Simulation summary

formula & space group & method & remark & result & measured \\
\hline
rhombohedral GaRaGe3H & R3m & DFT (r2SCAN) & - & V/N 22.9 Å³ per atom & - \\
trigonal SbAs3Te6 & P3m1 & DFT (r2SCAN) & - & maximum eigenvalue of the hole effective-mass tensor 0.35 m0; splitting between the top two valence bands at the VBM 0.63 eV; minimum CB to CB+1 separation ΔE_min around the CBM 0.22 eV; smallest separation ΔE_min to the next band for near-edge hole states 0.26 eV; conduction-band complexity factor from r2SCAN 9.3 & - \\
hexagonal Nb2ZrGeC2 & P63/mmc & PBEsol, Reuss's bound at 300 K & - & BR (300 K, PBEsol) 208.4 GPa & - \\
beta-bismuth(I) iodide & - & r2SCAN+rVV10 & - & crystal density 6.89 g/cm3; crystal binding energy relative to isolated atoms 2.33 eV per atom & - \\
YRh3Si2 & Imma & r2SCAN+rVV10, from the Fermi surface & - & ⟨ωp⟩ 2.71 eV & - \\
LaThPd2P2 & P-3m1 & DFT (r2SCAN) & - & crystal density 8.58 g/cm3; crystal binding energy relative to isolated atoms 5.52 eV per atom; DOS at the Fermi level 0.563 per eV per atom & - \\
monoclinic ScHg2CsCl6 & C2/m & r2SCAN+rVV10 & - & magnetic moment per atom 0.00 μB per atom & - \\
rhombohedral TlICl2 & R-3m & DFT (r2SCAN) & - & clamped-ion dielectric permittivity ε(∞) 4.66 & - \\
double perovskite Cs2AgInBr6 & Fm-3m & r2SCAN+rVV10, with polar phonons by Feynman's polaron & - & effective mass of the large electron polaron 0.289 m0; m_pol* (large hole polaron) 1.263 m0 & - \\
rhombohedral SmLiS2 & R-3m & DD-RSH-CAM & 4f levels left out & computed band gap 3.09 eV & - \\
TlVO2(TeO3) & Pna21 & DFT (r2SCAN) & - & computed band gap 2.65 eV & - \\
tetragonal Bi4Na4Cs & P4/mmm & r2SCAN+rVV10 & - & magnetic moment per atom 0.00 μB per atom & - \\
Nb2Zn3Ga3 & R-3m & DFT (r2SCAN) & - & magnetic moment per atom 0.00 μB per atom & - \\
wurtzite cadmium monosulfide & - & HSE06+D3 & - & V/N 24.5 Å³ per atom & volume 25.12 Å³/atom (diffraction) \\
tetragonal ZnPtGe & P4/nmm & DFT (r2SCAN) & - & V/N 17.6 Å³ per atom & - \\
orthorhombic Ta2HfB2C & Cmmm & DFT (r2SCAN) & - & E_form -0.87 eV per atom & - \\